[GLLB-SC] InGa2AlP4 in P-4m2: theoretical energy gap = 2.38 eV
[r2SCAN meta-GGA] Te in Pm-3m, pressurized to 2 GPa: cell volume per atom = 31.4 Å^3/atom [measured: Te (P3121) at ambient pressure: volume 33.99 Å³/atom (diffraction)]
[DFT (PBE)] Hf4TiO10 in C2/m, lattice fixed to that of Hf4ZrO10 (remark: doubtful): directionally averaged hole effective mass (harmonic mean) = 0.731 m_e
[optB88-vdW] Mo4SeTe7 in Pm: electron effective mass = 0.88 m_e